Q: What does BLYP give for ScO2 [C2/m] (+2.4% biaxial strain in the (001) plane)?
A: The calculated band gap is 3.39 eV.

Task: estimate the DFT (PBEsol) result for silver indium telluride (AgInTe₂) [P-4m2].
Answer: calculated band gap 0.00 eV
Experimentally, AgInTe2 (chalcopyrite, I-42d) has a band gap of 0.96 eV.

Q: What does r2SCAN meta-GGA give for Al₅Ir [P4/mmm]?
A: The calculated band gap is 0.00 eV.

Q: What does HSE06 hybrid DFT give for InScZr₄ [Cmmm]?
A: The calculated band gap is 0.00 eV.

Task: estimate the HSE06 hybrid DFT result for MgSe₂Zn [Pmc2₁].
Answer: calculated band gap 2.95 eV

Q: What does HSE06 hybrid DFT give for Ag₂MgSe₂SnTe₂ [C2]?
A: The calculated band gap is 0.96 eV.

Q: What does v2-sregTM give for Pt₂SSe₅V [Cm]?
A: The calculated band gap is 0.00 eV.

Q: What does HSE06 hybrid DFT give for BeTe₄Zn₃ [I-42m]?
A: The calculated band gap is 2.66 eV.

Task: estimate the HSE06 hybrid DFT result for Bi₂S₄Sb [Imma] (uniaxially strained by +2% along [100]).
Answer: calculated band gap 0.00 eV

Task: estimate the HSE06 hybrid DFT result for PbSn₂Te₅Zn₂ [I4mm].
Answer: calculated band gap 0.00 eV

Task: estimate the r2SCAN meta-GGA result for CuO₂Sr [Cmcm] (under +1.12% shear between [001] and [100]).
Answer: calculated band gap 0.00 eV
As measured, unstrained CuO2Sr (Cmcm) has a band gap of 1.42 eV (single crystal, 300 K, polarized absorption).

Task: estimate the DD-r²SCANH result for NaAg2AlF6 [Fm-3m] (at 6 GPa).
Answer: calculated band gap 6.65 eV